When indium silicide (In$_{2}$Si$_{5}$) (space group R-3m) is calculated with PBEsol, the energy of formation is 0.3 eV/atom. When magnesium chromium chloride (MgCrCl$_{6}$) (space group R-3) is calculated with OFR2 (remark: doubtful: it includes the strain energy of another functional's geometry), the energy of formation is -1.3 eV/atom. We ran RPA@PBEsol on Co3Si (space group Pm-3m) (remark: doubtful: it includes the strain energy of another functional's geometry) and found that its energy of formation is -0.2 eV/atom. When In$_{3}$BN$_{2}$P$_{2}$ (space group P3m1) is calculated with PBEsol, the energy of formation is 0.0 eV/atom. When Si$_{3}$NbC$_{2}$N$_{2}$ (space group R3m) is calculated with HSE06 (remark: doubtful: it includes the strain energy of another functional's geometry), the energy of formation is -0.1 eV/atom. We ran LDA on In$_{3}$GaP$_{3}$Bi (space group Cm) (remark: doubtful: it includes the strain energy of another functional's geometry) and found that its energy of formation is -0.1 eV/atom. We ran OFR2 on IrAgCuAl$_{5}$ intermetallic (space group P3m1) and found that its energy of formation is -0.3 eV/atom. We ran TPSS on Ge$_{3}$S$_{4}$Te$_{2}$ (space group P-3m1) (remark: doubtful: it includes the strain energy of another functional's geometry) and found that its energy of formation is -0.1 eV/atom. We ran HSE06 on CGe$_{2}$Si$_{5}$ (space group Pmm2) (remark: doubtful: it includes the strain energy of another functional's geometry) and found that its energy of formation is 0.2 eV/atom. We ran PBEsol on Ir$_{2}$NiSn intermetallic (space group P4/mmm) and found that its energy of formation is 0.0 eV/atom. We ran HSE06 on PtSbS (space group P2$_{1}$3) and found that its energy of formation is -0.5 eV/atom. We ran PBEsol on cesium cobalt hydride (Cs$_{2}$CoH$_{4}$) (space group I4/mmm) and found that its energy of formation is 0.0 eV/atom. When WPb$_{3}$S$_{4}$Se$_{4}$ (space group R3m) is calculated with SevenNet-l3i5 (machine-learned potential) (remark: doubtful: it relaxed to a cell whose proportions differ from the given one's by over 8%), the energy of formation is -0.3 eV/atom. We ran PET-OMat-S (machine-learned potential) on Pd$_{5}$ZnAl$_{2}$ intermetallic (space group Cmmm) and found that its energy of formation is -0.7 eV/atom. When C8H19AlCl2N2 (space group P21) is calculated with LDA, the energy of formation is -0.5 eV/atom. We ran r²SCAN+SOC on SrPdAuAsSb (space group P4/nmm) and found that its energy of formation is -0.7 eV/atom. When HfNbCS (space group P-3m1) is calculated with HSE06 (remark: doubtful: it includes the strain energy of another functional's geometry), the energy of formation is -1.2 eV/atom. When Mg2FeH6 (Fm-3m) is measured, the formation enthalpy is -232 kJ/mol (from the van 't Hoff equation). We ran PBEsol on magnesium iron hydride (Mg$_{2}$FeH$_{6}$) (space group Fm-3m) and found that its energy of formation is -0.4 eV/atom. When GePb$_{8}$C (space group R3m) is calculated with MS-PBEl (remark: doubtful: it includes the strain energy of another functional's geometry), the energy of formation is 0.6 eV/atom. We ran optB88-vdW on BaAg2GeS3Se (space group P21) (remark: doubtful: it includes the strain energy of another functional's geometry) and found that its energy of formation is -0.9 eV/atom. When AgCu5 (space group P2/m) is calculated with r2SCAN, the energy of formation is 0.1 eV/atom. When Ti$_{2}$Nb$_{2}$CoAl$_{7}$ intermetallic (space group Imm2) is calculated with PBEsol, the energy of formation is -0.4 eV/atom. We ran vdW-DF on gold germanide (Au$_{3}$Ge) (space group Pmmn) (remark: doubtful: it includes the strain energy of another functional's geometry) and found that its energy of formation is 0.1 eV/atom. When ZnGeN$_{2}$ (space group R-3m) is calculated with RPA@r²SCAN, the energy of formation is 0.7 eV/atom.